First-principles data

## B2 W0.5Mo0.5
EAM (force field) results
total energy with respect to the Cmmm structure: 11.30 meV per atom

## BaNiO3 (space group P63mc), +0.8% [1-100] uniaxial strain
r²SCAN results
remark: doubtful
total energy per atom referenced to zero strain: 0.375 meV per atom
applied uniaxial stress (σ > 0 for tension): 1.132 GPa

## ordered Cd0.2Mg0.4Zn0.4S0.2Te0.8 (space group Cm)
MACE-MPA-0 (machine-learned potential) results
mean atomic volume: 30.8 Å³/atom

## perovskite AlCTi3
HSE06 results
density of states within about 0.4 eV of the Fermi energy: 0.444 states/eV per atom

## Hf2S2Se4Sn (space group P3m1)
r2SCAN+D3(BJ) results
mean atomic volume: 24.6 Å³/atom

## CoGe4Hf2TiV4 (space group Amm2), pressure: 15 GPa
PET-OMat-S (machine-learned potential) results
lowest zone-center optical phonon frequency (negative if imaginary): 72.75 cm⁻¹

## GaPRu2 (space group P4/mmm), with the lattice vectors of Ru2AlP
r²SCAN results
phonon-limited basal-plane resistivity at 300 K: 5.553 uOhm cm
e-ph resistivity at 300 K (I ∥ c): 8.341 uOhm cm
λ: 0.241
mean free path le of conduction electrons at 300 K: 22.59 nm

## tetragonal BaO4W
r²SCAN results
lowest zone-center optical phonon frequency (negative if imaginary): 62.17 cm⁻¹
directionally averaged lattice thermal conductivity κL at 300 K: 2.472 W/m-K
κL perpendicular to c at 300 K: 2.606 W/m-K
lattice thermal conductivity κL along c at 300 K: 2.203 W/m-K
Tr(κL)/3 at 300 K with zero isotopic mass variance: 2.479 W/m-K
experiment: thermal conductivity 3 W/(m K) (single crystal, 298 K), thermal conductivity 2.324 W/(m K) (single crystal, in the basal plane, 323.15 K, laser flash diffusivity with measured specific heat and density), thermal conductivity 2.26 W/(m K) (along c, at 323 K, by the laser flash method, on a single crystal)

## KBaRu2O6 (space group Pmmm), on the lattice of KBaTi2O6
HSE06 results
total magnetic moment per atom: 0.50 Bohr magnetons per atom

## MoV (space group Pm-3m)
HSE12 results
density of states within about 0.4 eV of the Fermi energy: 0.630 states/eV per atom

## Cu2HfSe4Zn (space group I-42m)
GGA-PBEsol results
remark: doubtful
electron effective mass: 0.56 m_e

## FeIr4 (space group R-3m)
WC results
calculated VBM–CBM gap: 0.00 eV

## HgGaSe (space group P-6m2)
TPSS results
remark: doubtful: it includes the strain energy of another functional's geometry
formation energy: -0.30 eV per atom

## BeMg3Te4 (space group P-43m)
GGA-PBEsol results
static relative permittivity: 8.5

## Ag2GeS4Sr (space group I222)
GGA-PBEsol results
remark: doubtful: the gap is so narrow that the bands may be inverted
direction-averaged hole mass mh (harmonic mean): 0.374 m_e

## ordered CaTe0.25Se0.75 (space group R-3m)
PET-OMat-S+D3(BJ) (machine-learned potential) results
formation energy: -1.99 eV per atom

## CoLaP (space group I41md), +1.6% (001) biaxial strain
r²SCAN results
remark: without LO-TO splitting
highest phonon wavenumber at q = 0 (without LO–TO splitting): 310 cm⁻¹

## O3W (space group P-421m), -2.25% (100) biaxial strain
PET-OMat-S (machine-learned potential) results
remark: doubtful
mean atomic volume: 13.7 Å³/atom
experiment: unstrained O3W (P21/c): volume 13.22 Å³/atom (diffraction)

## δ′-NTi2, -3% biaxial strain in (100), no Poisson relaxation
r²SCAN results
lowest zone-center optical phonon frequency (negative if imaginary): 229.1 cm⁻¹

## ordered SnS1.5Te0.25Se0.25 (space group Pm)
r2SCAN+D3(BJ) results
mean interatomic distance between selenium and its 3 nearest neighbouring atoms: 2.685 angstrom
mean interatomic distance between tellurium and its 3 nearest neighbouring atoms: 2.858 angstrom

## Cl3K (space group R-3m)
r2SCANh results
mean atomic volume: 38.7 Å³/atom

## CrIn4 (space group Im-3m)
r²SCAN results
density of states within about 0.2 eV of the Fermi energy: 0.169 states/eV per atom

## LiPd7 (space group Fm-3m)
r²SCAN results
lowest zone-center optical phonon frequency (negative if imaginary): 93.39 cm⁻¹

## tungstenite (S2W) (space group P63/mmc)
rev-vdW-DF2 results
mean atomic volume: 18.0 Å³/atom
experiment: volume 17.68 Å³/atom (diffraction)

## Pb3STe2 (space group C2/m)
LDA results
mean atomic volume: 29.3 Å³/atom

## spinel GeNi2O4, pressure: 16 GPa
HSE06 results
lattice parameter along the a axis: 8.049 angstrom
ρ_calc: 6.471 g/cm^3
average distance from each atom to its closest neighbor: 1.822 angstrom
minimum first-shell distance around Ni: 2.010 angstrom
first-shell Ni bond distance (max.): 2.010 angstrom
relative change in volume ΔV/V0: -6.450 %
experiment: GeNi2O4 (Fd-3m) at ambient pressure: a = 8.216 Å (8 K, synchrotron powder XRD)

## ordered AgSbSe1.5S1.5 (space group Cm)
r²SCAN results
mean nearest-neighbor distance dNN(Se): 2.390 angstrom
mean nearest-neighbor distance dNN(S): 2.349 angstrom

## ordered In0.5Al0.5P (space group P3m1), -1.5% [0001] uniaxial strain
GGA-PBEsol results
total energy per atom referenced to zero strain: 2.183 meV per atom
applied uniaxial stress (σ > 0 for tension): -2.031 GPa

## ottemannite Sn2S3 (space group Pnma), -1% biaxial strain in the (001) plane
rVV10 results
lowest zone-center optical phonon frequency (negative if imaginary): 31.69 cm⁻¹

## B3V2 (space group Cmcm)
PET-OMat-S (machine-learned potential) results
lowest zone-center optical phonon frequency (negative if imaginary): 187.3 cm⁻¹

## AsCHfTi (space group P63mc)
PET-MAD-S 1.6 (machine-learned potential) results
K0: 159 GPa

## Al3La (space group Pmmn)
vdW-DF2 results
calculated VBM–CBM gap: 0.00 eV